Computed values

Formula  Space group  Case  observed  Functional  Remark  Result
ZrTiMo2S8  Cm  -  -  HSE12  doubtful  theoretical band gap E_g 0.22 eV
LaTiAlGe2  No. 119  -  -  GGA-PBEsol  doubtful  phonon-limited basal-plane resistivity at 300 K 77.11 micro-ohm cm; ρ_ph(300 K) along c 63.25 micro-ohm cm; λ_ep 0.251; electron mean free path at 300 K 5.337 nm
SnGeBi2Te5  R3m  +0.8% uniaxial strain along [1-100]  -  HSE06 hybrid DFT  -  theoretical band gap E_g 0.38 eV
ZrTaC  R3m  -  -  mBEEF  -  theoretical band gap E_g 0.00 eV
LiO2Cl  No. 63  -  -  rVV10  -  lowest q = 0 optical phonon frequency ν_opt (minus sign if imaginary) 52.31 cm-1
CuAu-ordered In0.5Ga0.5Sb  -  1 + 1 superlattice  -  PET-OMAD-S+D3(BJ) (machine-learned potential)  -  average volume per atom 30.3 Å^3/atom
RhScBr6  No. 5  on the lattice of RhAlBr6  -  r²SCAN+D3(BJ)  -  lowest q = 0 optical phonon frequency ν_opt (minus sign if imaginary) 68.36 cm-1
OF2  No. 141  at 1 GPa  -  r²SCAN+D3(BJ)  -  theoretical band gap E_g 3.64 eV
NaMoTl2F6  No. 225  -  -  DFT-LDA  -  theoretical band gap E_g 0.46 eV
ScSb2Se4Br  No. 12  -  -  GGA-PBEsol  -  orientationally averaged effective hole mass (harmonic average) 0.486 m_0; G_H 15.23 GPa; E_Hill 37.85 GPa; maximum phonon frequency at Γ (simulation cell) 252.5 cm-1; isotropic Poisson ratio (VRH) 0.243; longitudinal sound velocity v_l (polycrystalline) 2.843 km/s
MoCo2  No. 63  at 20 GPa  -  HISS+SOC  -  density of electronic states g(E) within roughly 0.2 eV on either side of the Fermi level 0.520 states/eV per atom
TaAu  No. 129  -  -  rev-vdW-DF2  -  average volume per atom 17.6 Å^3/atom
Ca4CuZn  P4/mmm  -  -  r2SCAN meta-GGA  -  density of electronic states g(E) within roughly 0.2 eV on either side of the Fermi level 0.908 states/eV per atom; directionally averaged bare plasma frequency 4.392 eV; in-plane Drude plasma frequency 4.296 eV; unscreened plasma frequency along c 4.579 eV; directionally averaged resistivity–mean free path product 14.83 10⁻¹⁶ Ω m²; resistivity–mean free path product in the basal plane 15.04 10⁻¹⁶ Ω m²
La3CuSnSe7  No. 173  +2.4% biaxial strain in the (0001) plane, other dimensions held  -  HSE06 hybrid DFT  -  theoretical minimum direct band gap 2.391 eV
ZrCuAl2  No. 123  -  -  AM05  -  lowest q = 0 optical phonon frequency ν_opt (minus sign if imaginary) 121.0 cm-1
Zr4CN  No. 119  -  -  HSE06 hybrid DFT  doubtful: it includes the strain energy of another functional's geometry  formation enthalpy -1.03 eV per atom
ScSeF  No. 194  -  -  AM05  -  average volume per atom 15.6 Å^3/atom
Mg2Zn2S3Te  Amm2  -3.6% uniaxial strain along [010]  -  GGA-PBEsol  -  E(ε) − E(0) 6.319 meV atom⁻¹; uniaxial stress σ (positive in tension) -2.461 GPa
H2HgNCl  Pmma  +1% uniaxial strain along [010]  -  MACE-MPA-0+D3(BJ) (machine-learned potential)  without LO-TO splitting  highest Γ-point phonon frequency 3227 cm-1
CuInBi  No. 186  on the lattice of AuInBi  -  r2SCAN meta-GGA  without LO-TO splitting  highest Γ-point phonon frequency 130 cm-1
Mg2Bi3As  No. 5  -  -  HSE06 hybrid DFT  -  theoretical band gap E_g 0.54 eV
alpha-Bi2SeO5  No. 39  +3% biaxial strain in the (001) plane  unstrained Bi2SeO5 (Aem2): volume 15.91 Å³/atom (293 K, diffraction)  rVV10  -  average volume per atom 17.1 Å^3/atom
CaCdAsH  No. 186  +0.5% uniaxial strain along [11-20]  -  GGA-PBEsol  -  E(ε) − E(0) 0.128 meV atom⁻¹; uniaxial stress σ (positive in tension) 0.422 GPa
Mg5SSeTe3  No. 160  -  -  HSE06 hybrid DFT  -  average volume per atom 29.8 Å^3/atom
HfZr2  No. 191  -0.5% biaxial strain in the (0001) plane  -  r2SCAN meta-GGA  -  a-axis length 4.984 Å; c 3.133 Å; density 8.894 g/cm^3; avg. NN distance r_NN 2.963 Å; smallest first-neighbour distance of zirconium 2.877 Å; maximum distance from Zr to its first-shell neighbors 3.276 Å
Zr2Pd2Ag2InAl  No. 115  -  -  GGA-PBEsol  -  average volume per atom 17.5 Å^3/atom
KRb3Sr4Bi4  No. 107  -  -  HSE06 hybrid DFT  -  average volume per atom 47.8 Å^3/atom
LaYO3  No. 156  -0.75% biaxial strain in the (0001) plane  -  HSE06 hybrid DFT  -  theoretical band gap E_g 5.53 eV
Ge2Si  No. 225  -  -  r²SCAN+rVV10  -  average volume per atom 19.2 Å^3/atom
BaZnAsH  No. 156  on the lattice of BaZnPH  -  TASK  -  theoretical band gap E_g 2.11 eV
MgAl2Se4  No. 121  -  -  DFT-LDA  -  theoretical minimum direct band gap 2.085 eV
Ga4AlAsSb4  No. 160  -  -  r2SCAN meta-GGA  -  average volume per atom 27.8 Å^3/atom